Simulation summary

When CaPtGeSi2 (I4mm) is calculated with MS2, the V/N is 18.2 Å3/atom.
When BaLa2SnO6 (R3) (+3% [0001] uniaxial strain) is calculated with PET-MAD-S 1.6 (machine-learned potential), the V/N is 17.2 Å3/atom.
When TiPt6Pd (P4/mmm) (at 15 GPa) is calculated with HSE06, the V/N is 14.2 Å3/atom.
We ran HSE06 on MoRu5 (P-62m) and found that its V/N is 13.5 Å3/atom.
We ran GGA-PBEsol on Mg4ZnSe5 (R3m) and found that its V/N is 25.4 Å3/atom.
When Ga5N3P2 (R-3m) is calculated with optPBE-vdW, the V/N is 12.8 Å3/atom.
When AuCoSe2 (P6_3/mmc) is calculated with r²SCAN, the V/N is 19.7 Å3/atom.
We ran WC on In4P3Sb (P3m1) and found that its V/N is 28.1 Å3/atom.
When CsKAuBi (Ama2) is calculated with AM05, the V/N is 40.4 Å3/atom.
When HfV3Si2C2 (P3m1) is calculated with r²SCAN, the V/N is 12.2 Å3/atom.
When InGa2AlSb3As (P1) is calculated with GGA-PBEsol, the V/N is 28.4 Å3/atom.
We ran LDA on GaP (Cmc21) and found that its V/N is 20.1 Å3/atom. As measured, GaP (F-43m) has a volume of 20.24 Å³/atom (diffraction).
When Rb2SiF2Cl4 (C2/m) is calculated with PET-MAD-S 1.6 (machine-learned potential), the V/N is 25.1 Å3/atom.
We ran r²SCAN on ScHf2Ir3 (P4/mmm) and found that its V/N is 17.1 Å3/atom.
We ran PET-OMat-S (machine-learned potential) on TaZnAl (P4/nmm) and found that its V/N is 16.7 Å3/atom.
We ran r2SCAN+rVV10 on tungsten diselenide (R-3m) and found that its V/N is 20.4 Å3/atom. Experiment gives WSe2 (P63/mmc) a volume of 20.15 Å³/atom (diffraction).
We ran Stillinger-Weber (force field) on HgZn3S2Se2 (Pm) and found that its V/N is 22.6 Å3/atom.
We ran HSE06 on SiGe7 (P-4m2) and found that its V/N is 22.5 Å3/atom.
We ran r²SCAN on BaSc2Mg (Fm-3m) and found that its V/N is 29.3 Å3/atom.
When Be2CdZnSe4 (P3m1) is calculated with GGA-PBEsol, the V/N is 20.8 Å3/atom.
We ran rev-vdW-DF2 on HfSnS4 (P-3m1) (+0.5% (0001) biaxial strain) and found that its V/N is 22.8 Å3/atom.
We ran rev-vdW-DF2 on ThSe2Cl2 (C2/m) and found that its V/N is 29.1 Å3/atom.
When Cs2AuCl (Cmcm) (+2.4% biaxial strain in the (001) plane) is calculated with PET-OMat-S+D3(BJ) (machine-learned potential), the V/N is 42.4 Å3/atom.
We ran HSE06 on CoNiCuSn2 (P3m1) and found that its V/N is 15.5 Å3/atom.